Crystal, Space group, System, Method, Remark, V/N [A^3/atom], measured
SmLa2O4Cl, P4/mmm, -, r2SCAN meta-GGA, -, 18.7, -
C2H3AuClN, P21/m, -, r²SCAN+D3(BJ), -, 13.7, -
Mg2GeO4, I-42d, +3% biaxial strain in the (001) plane, HSE06 hybrid DFT, -, 12.5, unstrained Mg2GeO4 (Fd-3m): volume 10.01 Å³/atom (diffraction)
L10 AuCu, -, -, mBEEF, -, 14.2, volume 14.39 Å³/atom (diffraction)
CsCl-type PdIn, -, under biaxial strain of +3.6% in the (110) plane, GAM, -, 19.4, -
Ga3Al5PAs7, Pm, -0.8% uniaxial strain along [001], PET-OMAD-S (machine-learned potential), -, 22.4, -
LiPO2, P21/m, -, HSE06+D3, -, 11.6, -
BaEu2Cu6Al3, C2/m, -, DFT (PBEsol), -, 20.2, -
SrB2PbO6, R-3, under biaxial strain of +3% in the (0001) plane, DFT (PBEsol), -, 12.8, -
Li5PTe, P4/mmm, -, MACE-MPA-0 (machine-learned potential), -, 17.3, -
CaLiGe, P63/mmc, -, DFT-LDA, -, 20.2, -
Mg2HgBN3, I4/mmm, -, r2SCAN meta-GGA, -, 12.1, -
NbWAgCu, Pmm2, -, DFT (PBEsol), -, 15.3, -
LiCu2InTiSe4, P-42m, -, DFT (PBEsol), -, 24.7, -
Rb2NbSeCl5, I4mm, -, PET-MAD-S 1.6 (machine-learned potential), -, 29.1, -
SrSbS4, P-1, -, MACE-MPA-0 (machine-learned potential), doubtful: it relaxed to a cell whose proportions differ from the given one's by over 8%, 26.9, -
NbNi3, Pmmn, -, PET-OMAD-S (machine-learned potential), -, 11.9, volume 12.44 Å³/atom (diffraction)
TaRh, P4/nmm, -, PET-OMat-S (machine-learned potential), -, 16.3, -
HfGa2-type TiAl2, -, at a pressure of 5 GPa, EAM (force field), -, 16.0, TiAl2 (Cmmm) at ambient pressure: volume 16.09 Å³/atom (diffraction)
Sr3ZnO4, Amm2, -, MACE-MPA-0 (machine-learned potential), -, 20.2, -
HfSi5N8, I-4, under biaxial strain of +2% in the (001) plane, PET-OMat-S (machine-learned potential), -, 10.8, -
Cs2KRbMg2Cd2Sb4, Fmm2, -, HSE06 hybrid DFT, -, 35.6, -
AuAg6, R-3m, at 2.5 GPa, r2SCAN meta-GGA, -, 17.1, -
Li2PtAl, F-43m, -, AM05, -, 13.5, volume 13.47 Å³/atom (diffraction)